Relaxed structures from a DFT study of As on Zn's site in ZnSe (F-43m)

They can include metastable forms, forms that only their symmetry keeps from distorting, and reference structures, such as a clean host or a free molecule. Many lattices were held, and may come from another functional.

A supercell with the defect (1 As, 32 Se and 31 Zn atoms, charge +1), relaxed in r2SCAN:
64
Lattice="0 11.3337 0 -11.3337 0 0 0 0 11.3337" pbc="T T T"
As 0 -0.001 0
Zn -2.881 2.879 0.037
Zn -5.667 5.666 0.001
Zn 0 5.665 0.001
Zn -8.454 8.452 0.036
Zn -5.667 11.332 0.001
Se -4.259 1.416 1.418
Se -7.075 4.258 1.424
Se -1.418 4.257 1.418
Se -9.916 7.074 1.418
Se -4.259 7.074 1.424
Se -7.076 9.915 1.418
Se -9.833 1.5 1.501
Se -1.501 9.833 1.5
Zn -5.667 2.839 2.841
Zn -8.494 5.666 2.84
Zn -2.84 5.665 2.841
Zn -5.667 8.492 2.841
Zn -2.881 0.035 2.881
Zn -0.036 2.879 2.881
Zn -11.298 8.453 2.88
Zn -8.454 11.297 2.881
Se -7.075 1.423 4.26
Se -1.417 1.416 4.259
Se -4.251 4.25 4.252
Se -9.91 4.258 4.26
Se -7.083 7.081 4.252
Se -1.424 7.074 4.259
Se -9.916 9.915 4.258
Se -4.259 9.909 4.26
Zn -5.667 -0.001 5.667
Zn -8.494 2.839 5.668
Zn -2.84 2.838 5.667
Zn -5.667 5.665 5.667
Zn 0 5.666 5.667
Zn -8.494 8.492 5.667
Zn -2.84 8.492 5.668
Zn 0 11.332 5.668
Se -9.916 1.416 7.076
Se -4.259 1.422 7.075
Se -7.082 4.25 7.083
Se -1.424 4.258 7.075
Se -9.91 7.073 7.075
Se -4.251 7.081 7.083
Se -7.075 9.909 7.075
Se -1.418 9.915 7.076
Zn -8.453 0.035 8.453
Zn -5.667 2.839 8.495
Zn -11.298 2.879 8.453
Zn -8.494 5.665 8.494
Zn -2.84 5.666 8.495
Zn -5.666 8.492 8.494
Zn -0.036 8.452 8.453
Zn -2.881 11.296 8.453
Se -1.5 1.499 9.834
Se -9.833 9.833 9.833
Se -7.075 1.416 9.917
Se -9.916 4.257 9.916
Se -4.259 4.258 9.911
Se -7.075 7.074 9.911
Se -1.417 7.074 9.917
Se -4.258 9.915 9.916
Zn -8.453 2.879 11.298
Zn -2.88 8.452 11.298

A supercell with the defect (1 As, 108 Se and 107 Zn atoms, charge +1), relaxed in r2SCAN:
216
Lattice="0 17.0006 0 -17.0006 0 0 0 0 17.0006" pbc="T T T"
Zn -11.315 0 0
Zn -5.686 0 0
As 0 0 0
Zn -8.5 2.838 0
Zn -2.887 2.887 0.037
Zn -5.679 5.679 0.003
Zn 0 5.685 0
Zn -14.162 8.5 0
Zn -8.5 8.5 0
Zn -2.839 8.5 0
Zn -11.322 11.321 0.003
Zn 0 11.315 0
Zn -14.113 14.113 0.037
Zn -8.5 14.162 0
Se -9.914 1.418 1.418
Se -4.262 1.418 1.418
Se -12.736 4.265 1.425
Se -7.086 4.253 1.417
Se -1.418 4.262 1.418
Se -15.582 7.087 1.418
Se -9.913 7.087 1.419
Se -4.253 7.086 1.417
Se -12.747 9.915 1.417
Se -7.087 9.913 1.419
Se -1.418 9.914 1.418
Se -15.582 12.738 1.418
Se -9.915 12.748 1.417
Se -4.265 12.736 1.425
Se -12.738 15.583 1.418
Se -7.087 15.583 1.418
Se -15.498 1.502 1.502
Se -1.502 15.499 1.502
Zn -8.5 0 2.839
Zn -11.321 2.837 2.837
Zn -5.681 2.844 2.844
Zn -14.164 5.679 2.837
Zn -8.5 5.671 2.836
Zn -2.844 5.68 2.844
Zn -11.329 8.5 2.836
Zn -5.671 8.5 2.836
Zn 0 8.5 2.839
Zn -14.157 11.32 2.844
Zn -8.501 11.329 2.836
Zn -2.837 11.321 2.837
Zn -11.32 14.157 2.844
Zn -5.68 14.164 2.837
Zn -2.887 0.037 2.887
Zn -0.037 2.887 2.887
Zn -16.964 14.113 2.887
Zn -14.113 16.963 2.887
Se -12.736 1.425 4.265
Se -7.086 1.417 4.253
Se -1.418 1.418 4.262
Se -15.576 4.265 4.265
Se -9.914 4.253 4.253
Se -4.251 4.252 4.251
Se -12.748 7.087 4.253
Se -7.084 7.084 4.252
Se -1.417 7.086 4.253
Se -15.584 9.915 4.253
Se -9.916 9.917 4.252
Se -4.253 9.914 4.253
Se -12.749 12.749 4.251
Se -7.086 12.748 4.253
Se -1.425 12.736 4.265
Se -15.582 15.583 4.262
Se -9.915 15.584 4.253
Se -4.265 15.576 4.265
Zn -5.679 0.003 5.679
Zn 0 0 5.686
Zn -14.164 2.837 5.68
Zn -8.5 2.836 5.671
Zn -2.844 2.844 5.681
Zn -11.332 5.669 5.669
Zn -5.67 5.67 5.67
Zn -0.003 5.679 5.679
Zn -14.164 8.5 5.671
Zn -8.5 8.5 5.67
Zn -2.836 8.5 5.671
Zn -16.998 11.321 5.679
Zn -11.331 11.33 5.67
Zn -5.669 11.331 5.669
Zn -14.157 14.157 5.681
Zn -8.501 14.164 5.671
Zn -2.837 14.164 5.68
Zn -11.322 16.998 5.679
Se -15.582 1.418 7.087
Se -9.913 1.419 7.087
Se -4.253 1.417 7.086
Se -12.748 4.253 7.086
Se -7.084 4.252 7.084
Se -1.417 4.253 7.086
Se -15.581 7.087 7.087
Se -9.916 7.084 7.084
Se -4.252 7.084 7.084
Se -12.749 9.917 7.084
Se -7.084 9.917 7.084
Se -1.419 9.913 7.087
Se -15.584 12.748 7.086
Se -9.916 12.749 7.084
Se -4.253 12.748 7.086
Se -12.747 15.584 7.086
Se -7.087 15.582 7.087
Se -1.418 15.583 7.087
Zn -14.162 0 8.5
Zn -8.5 0 8.5
Zn -2.839 0 8.5
Zn -11.329 2.836 8.501
Zn -5.671 2.836 8.5
Zn 0 2.838 8.5
Zn -14.164 5.671 8.501
Zn -8.5 5.669 8.5
Zn -2.836 5.671 8.5
Zn -11.331 8.5 8.5
Zn -5.67 8.5 8.5
Zn 0 8.5 8.5
Zn -14.164 11.329 8.5
Zn -8.5 11.331 8.5
Zn -2.836 11.329 8.501
Zn -11.329 14.164 8.5
Zn -5.671 14.164 8.501
Zn 0 14.162 8.5
Se -12.747 1.417 9.915
Se -7.087 1.419 9.913
Se -1.418 1.418 9.914
Se -15.584 4.253 9.915
Se -9.916 4.252 9.916
Se -4.253 4.253 9.914
Se -12.749 7.084 9.916
Se -7.084 7.084 9.916
Se -1.419 7.087 9.913
Se -15.581 9.913 9.913
Se -9.916 9.917 9.916
Se -4.252 9.917 9.916
Se -12.748 12.748 9.914
Se -7.084 12.749 9.916
Se -1.417 12.748 9.915
Se -15.582 15.583 9.914
Se -9.913 15.582 9.913
Se -4.253 15.584 9.915
Zn -11.322 0.003 11.322
Zn 0 0 11.315
Zn -14.157 2.844 11.32
Zn -8.501 2.836 11.329
Zn -2.837 2.837 11.321
Zn -16.998 5.679 11.322
Zn -11.331 5.67 11.331
Zn -5.669 5.669 11.332
Zn -14.164 8.5 11.329
Zn -8.5 8.5 11.331
Zn -2.836 8.5 11.329
Zn -11.332 11.331 11.332
Zn -5.67 11.33 11.331
Zn -0.003 11.321 11.322
Zn -14.164 14.164 11.321
Zn -8.5 14.164 11.329
Zn -2.844 14.157 11.32
Zn -5.679 16.998 11.322
Se -15.582 1.418 12.738
Se -9.915 1.417 12.747
Se -4.265 1.425 12.736
Se -12.749 4.252 12.749
Se -7.086 4.253 12.748
Se -1.425 4.265 12.736
Se -15.584 7.086 12.747
Se -9.916 7.084 12.749
Se -4.253 7.087 12.748
Se -12.748 9.914 12.748
Se -7.084 9.917 12.749
Se -1.417 9.915 12.747
Se -15.576 12.736 12.736
Se -9.914 12.748 12.748
Se -4.251 12.749 12.749
Se -12.736 15.576 12.736
Se -7.086 15.584 12.747
Se -1.418 15.583 12.738
Zn -14.113 0.037 14.113
Zn -16.964 2.887 14.113
Zn -0.037 14.113 14.113
Zn -2.887 16.963 14.113
Zn -8.5 0 14.162
Zn -11.32 2.844 14.157
Zn -5.68 2.837 14.164
Zn -14.157 5.68 14.157
Zn -8.501 5.671 14.164
Zn -2.837 5.679 14.164
Zn -11.329 8.5 14.164
Zn -5.671 8.5 14.164
Zn 0 8.5 14.162
Zn -14.164 11.321 14.164
Zn -8.5 11.329 14.164
Zn -2.844 11.32 14.157
Zn -11.321 14.164 14.164
Zn -5.681 14.157 14.157
Se -1.502 1.502 15.498
Se -15.498 15.499 15.498
Se -12.738 1.418 15.582
Se -7.087 1.418 15.582
Se -15.582 4.262 15.582
Se -9.915 4.253 15.584
Se -4.265 4.265 15.576
Se -12.747 7.086 15.584
Se -7.087 7.087 15.581
Se -1.418 7.087 15.582
Se -15.582 9.914 15.582
Se -9.913 9.913 15.581
Se -4.253 9.915 15.584
Se -12.736 12.736 15.576
Se -7.086 12.748 15.584
Se -1.418 12.738 15.582
Se -9.914 15.583 15.582
Se -4.262 15.583 15.582
Zn -14.113 2.887 16.964
Zn -11.322 5.679 16.998
Zn -5.679 11.321 16.998
Zn -2.887 14.113 16.964

A supercell with the defect (1 As, 32 Se and 31 Zn atoms, charge +1), relaxed in HSE06 with r2SCAN's correction to the forces for the k-mesh:
64
Lattice="0 11.401 0 -11.401 0 0 0 0 11.401" pbc="T T T"
Zn -2.899 2.896 0.039
Zn -5.702 5.701 0.002
Zn -0.001 5.698 0.001
Zn -8.506 8.503 0.037
Zn -5.702 11.399 0.001
Se -4.282 1.427 1.425
Se -7.117 4.284 1.43
Se -1.425 4.284 1.425
Se -9.974 7.119 1.425
Se -4.281 7.12 1.43
Se -7.117 9.975 1.425
Se -9.905 1.497 1.496
Se -1.491 9.911 1.491
Zn -2.897 0.036 2.897
Zn -5.701 2.856 2.858
Zn -0.038 2.895 2.899
Zn -8.545 5.7 2.858
Zn -2.858 5.7 2.858
Zn -11.367 8.505 2.895
Zn -5.701 8.543 2.858
Zn -8.506 11.363 2.898
Se -7.117 1.433 4.281
Se -1.425 1.427 4.283
Se -9.969 4.285 4.282
Se -4.275 4.278 4.275
Se -7.123 7.126 4.275
Se -1.43 7.121 4.28
Se -9.974 9.976 4.282
Se -4.281 9.972 4.281
Zn -8.546 2.855 5.702
Zn -2.858 2.856 5.701
Zn -5.702 5.698 5.702
Zn -0.002 5.701 5.701
Zn -8.545 8.543 5.701
Zn -2.858 8.543 5.701
Zn -5.702 11.4 5.701
Zn -0.001 11.399 5.703
Se -9.974 1.427 7.117
Se -4.282 1.433 7.117
Se -7.124 4.277 7.124
Se -1.43 4.284 7.117
Se -9.968 7.119 7.117
Se -4.275 7.125 7.123
Se -7.117 9.971 7.117
Se -1.425 9.975 7.117
Zn -8.506 0.035 8.506
Zn -11.367 2.895 8.506
Zn -5.702 2.855 8.546
Zn -8.546 5.698 8.546
Zn -2.858 5.7 8.545
Zn -5.701 8.543 8.545
Zn -0.038 8.503 8.506
Zn -2.898 11.362 8.505
Se -1.496 1.497 9.905
Se -9.905 9.906 9.904
Se -7.117 1.426 9.975
Se -9.974 4.283 9.974
Se -4.282 4.285 9.969
Se -7.117 7.119 9.968
Se -1.425 7.119 9.974
Se -4.282 9.976 9.974
As -11.4 0.002 11.399
Zn -8.506 2.895 11.367
Zn -2.896 8.505 11.366

A supercell with the defect (1 As, 32 Se and 31 Zn atoms, charge +1), relaxed in PBEsol with r2SCAN's correction to the forces for the k-mesh:
64
Lattice="0 11.2805 0 -11.2805 0 0 0 0 11.2805" pbc="T T T"
Zn -2.867 2.864 0.036
Zn -5.642 5.639 0.001
Zn -0.001 5.639 0.001
Zn -8.416 8.413 0.036
Zn -5.642 11.279 0.001
As -0.001 11.279 0.001
Se -4.238 1.412 1.41
Se -7.04 4.241 1.416
Se -1.41 4.24 1.41
Se -9.868 7.043 1.41
Se -4.238 7.043 1.416
Se -7.04 9.871 1.41
Se -9.783 1.497 1.494
Se -1.494 9.786 1.494
Zn -5.641 2.825 2.828
Zn -8.455 5.64 2.828
Zn -2.828 5.638 2.828
Zn -5.643 8.452 2.828
Zn -2.867 0.033 2.867
Zn -0.036 2.864 2.867
Zn -11.247 8.413 2.867
Zn -8.416 11.244 2.867
Se -7.04 1.419 4.238
Se -1.41 1.412 4.238
Se -9.861 4.241 4.238
Se -4.23 4.233 4.23
Se -1.416 7.043 4.238
Se -7.048 7.05 4.23
Se -9.868 9.871 4.238
Se -4.238 9.864 4.238
Zn -8.455 2.825 5.643
Zn -2.828 2.825 5.641
Zn -5.642 5.639 5.642
Zn -0.001 5.639 5.642
Zn -8.455 8.452 5.641
Zn -2.828 8.452 5.643
Zn -5.642 11.279 5.642
Zn -0.001 11.279 5.642
Se -9.868 1.412 7.04
Se -4.238 1.419 7.04
Se -7.048 4.233 7.048
Se -1.416 4.241 7.04
Se -9.861 7.043 7.04
Se -4.23 7.05 7.048
Se -7.04 9.864 7.04
Se -1.41 9.871 7.04
Zn -8.416 0.033 8.416
Zn -11.247 2.864 8.416
Zn -0.036 8.413 8.416
Zn -2.867 11.244 8.416
Zn -5.643 2.825 8.455
Zn -8.455 5.638 8.455
Zn -2.828 5.64 8.455
Zn -5.641 8.452 8.455
Se -1.494 1.497 9.783
Se -9.783 9.786 9.783
Se -7.04 1.412 9.868
Se -9.868 4.24 9.868
Se -4.238 4.241 9.861
Se -7.04 7.043 9.861
Se -1.41 7.043 9.868
Se -4.238 9.871 9.868
Zn -8.416 2.864 11.247
Zn -2.867 8.413 11.247
